DFT results

Compound  Symmetry  System  lab value  Method  Remark  Result
Pt2NCl  P-4m2  biaxially strained by -0.8% in the (001) plane  -  PET-OMat-S (machine-learned potential)  -  frequency of the lowest Γ-point optical mode (negative values denote imaginary frequencies) 99.71 cm^-1
Mo3W4  C2/m  -  -  DFT-PBEsol  -  atomic volume 15.6 Å^3/atom
Si5GeN8  Pm  -  -  DFT-PBE  -  unit cell dimension a 7.718 angstrom; cell parameter along the b axis 2.955 angstrom; lattice parameter c 7.741 angstrom; ρ 3.523 g/cm3; nearest-neighbor distance averaged over all atoms 1.750 angstrom; interaxial angle β in the conventional cell 119.8 deg
CsO3Cl  R3m  -  volume 19.67 Å³/atom (298 K, diffraction)  PET-OMat-S (machine-learned potential)  -  atomic volume 21.4 Å^3/atom
AlGaNSb  R3m  -  -  rev-vdW-DF2  doubtful  electronic DOS in a window of about ±0.2 eV centered on the Fermi energy 0.247 states/eV per atom; average Fermi velocity 9.150 10⁵ m/s
Al2LiNaO4  Pc  biaxially strained by -1% in the (100) plane  -  DFT-PBE  -  first-shell Al bond distance (max.) 1.801 angstrom; relative change in the (100) interplanar spacing 0.627 %
beta-quartz germania  P6_222  -  GeO2 (amorphous): optical gap 5.63 eV  DFT-PBEsol  -  computed VBM–CBM gap 3.19 eV
ilmenite sodium niobium oxide  -  -  NaNbO3 (Pbcm): smallest direct gap 4.45 eV (295 K, spectroscopic ellipsometry)  GW (G0W0@PBE)  -  computed E_g^dir 6.064 eV
ordered Al0.25Sc0.75N  Pmmm  -  -  DFT-PBEsol  -  atomic volume 10.6 Å^3/atom
TaHfSi4  F222  -  -  LDA (VWN)  -  electronic DOS in a window of about ±0.2 eV centered on the Fermi energy 0.220 states/eV per atom
NbTaLi2O6  P4/m  -  -  MS2  -  hole eff. mass (directional harmonic avg.) 1.741 m_e
RuSi2  Fm-3m  -  -  PBEsol+SOC  -  electronic DOS in a window of about ±0.2 eV centered on the Fermi energy 0.726 states/eV per atom; average Fermi velocity 5.682 10⁵ m/s
SnCaCu2Se4  I-42m  -  -  LDA+U  -  conduction-band effective mass 0.12 m_e
B27 titanium monosilicide  -  ε_[001] = +1%, uniaxial  -  DFT-r2SCAN  -  atomic volume 14.8 Å^3/atom
ZnGeTi2O6  R3  -1% biaxial strain in the (0001) plane  -  DFT-r2SCAN  -  hole eff. mass (directional harmonic avg.) 4.062 m_e; strain energy E_s 1.375 meV atom⁻¹; half-trace of the in-plane stress tensor (compression negative) -2.030 GPa
niobium arsenide  P-6m2  -  -  PET-OMAD-S (machine-learned potential)  -  enthalpy of formation -0.74 eV/atom
PbMgCa2Ge2  P-4m2  biaxially strained by -2.4% in the (110) plane  -  DFT-r2SCAN  -  computed VBM–CBM gap 0.00 eV
NbCoCu  Imma  +2.4% uniaxial strain along [001], other dimensions held  -  DFT-PBEsol  -  electronic DOS in a window of about ±0.2 eV centered on the Fermi energy 1.305 states/eV per atom; degree of spin polarisation around E_F 7.75 %; maximum local spin moment 0.300 μ_B; strain energy E_s 6.982 meV atom⁻¹; longitudinal stress in uniaxial tension (+) or compression (−) 7.139 GPa
willemite-II Si3N4  I-43d  +1.5% biaxial strain in the (111) plane  -  DFT-PBE  -  strain energy E_s 7.984 meV atom⁻¹; half-trace of the in-plane stress tensor (compression negative) 8.532 GPa
GeGa2Te4  R-3m  biaxially strained by +0.8% in the (0001) plane  -  rev-vdW-DF2  -  relative change in the (0001) interplanar spacing -0.952 %
TaSiC2  P3m1  -  -  AM05  -  electronic DOS in a window of about ±0.4 eV centered on the Fermi energy 0.221 states/eV per atom
RuRhAl2  Fm-3m  -  -  DFT-r2SCAN  -  bulk modulus 220 GPa
Sb2AsPO10  C2  +1.5% uniaxial strain along [001]  -  HSE06@PBE  -  computed E_g^dir 3.656 eV
Ta2Mo4CN5  P3m1  -2% biaxial strain in the (0001) plane  -  DFT-r2SCAN  -  electronic DOS in a window of about ±0.4 eV centered on the Fermi energy 0.360 states/eV per atom
Cd4TeSeS2  Cm  -  -  DFT-HSE06  -  computed E_g^dir 1.327 eV
FeKSe2  C2/c  biaxially strained by +1.5% in the (001) plane  -  DFT-PBE  not the ground state  unit cell dimension a 7.447 angstrom; cell parameter along the b axis 11.87 angstrom; lattice parameter c 5.574 angstrom; ρ 3.695 g/cm3; nearest-neighbor distance averaged over all atoms 2.617 angstrom; shortest K nearest-neighbour distance 3.465 angstrom
SC16 GaAs  Pa-3  -  GaAs (F-43m): volume 22.59 Å³/atom (diffraction)  r2SCAN+rVV10  -  atomic volume 20.8 Å^3/atom
CuNi3Co4  Pmmm  -  -  DFT (LDA)  -  unit cell dimension a 3.399 angstrom; cell parameter along the b axis 3.512 angstrom; lattice parameter c 6.804 angstrom; ρ 9.716 g/cm3; nearest-neighbor distance averaged over all atoms 2.397 angstrom; shortest Co nearest-neighbour distance 2.394 angstrom
Pb3ZrSn2O9  P-3m1  -  -  DFT-PBE  -  computed VBM–CBM gap 2.58 eV
Au5HCl4  I4/mmm  3 GPa  -  B3LYP  -  computed VBM–CBM gap 1.33 eV
monoclinic WO3  P21/c  -  electron mass 0.9 m_e (298 K, approximate value)  DFT-r2SCAN  doubtful  conduction-band effective mass 0.45 m_e
GeSi2  Imma  3 GPa  -  DFT-PBEsol  -  unit cell dimension a 3.851 angstrom; cell parameter along the b axis 11.55 angstrom; lattice parameter c 5.447 angstrom; ρ 3.530 g/cm3; nearest-neighbor distance averaged over all atoms 2.343 angstrom